First-principles data

KNaGeF$_6$ (P4/nmm, no. 129) by r2SCAN meta-GGA → cell volume per atom 15 A^3/atom
LaCu$_7$O$_{12}$ (Im$\bar{3}$, no. 204) by r2SCAN meta-GGA → cell volume per atom 10 A^3/atom
EuB$_3$O$_6$ (R3, no. 146) by r2SCAN meta-GGA → cell volume per atom 8 A^3/atom [experiment: EuB3O6 (C2/c): volume = 9.87 Å³/atom (293 K, diffraction)]
Sr$_2$MnTeO$_6$ (Fm$\bar{3}$m, no. 225) by r2SCAN meta-GGA → cell volume per atom 13 A^3/atom
1T'-TaTe$_2$ (C2/m, no. 12), non-spin-polarized by r²SCAN+rVV10 → cell volume per atom 27 A^3/atom [experiment: TaTe2 (C2/m): volume = 26.32 Å³/atom (diffraction)]
SrBeF$_4$ (P4/nbm, no. 125) by DFT (PBE) → cell volume per atom 13 A^3/atom
Th$_3$N$_4$ (R$\bar{3}$m, no. 166) by DFT (PBE) → cell volume per atom 17 A^3/atom [experiment: volume = 16.94 Å³/atom (diffraction)]
Ca$_6$NiZnSn (Immm, no. 71) by r2SCAN meta-GGA → cell volume per atom 29 A^3/atom
FeSb$_2$ (Pnnm, no. 58) by r2SCAN meta-GGA → cell volume per atom 21 A^3/atom [experiment: volume = 20.32 Å³/atom (diffraction)]
GeReO$_4$ (C2/m, no. 12) by r2SCAN meta-GGA → cell volume per atom 10 A^3/atom
Dy$_5$Ge$_3$As (P6$_3$/mcm, no. 193) by DFT (PBE) → cell volume per atom 24 A^3/atom
Ba$_2$ThSnO$_6$ (R$\bar{3}$, no. 148), non-spin-polarized by r2SCAN meta-GGA → cell volume per atom 16 A^3/atom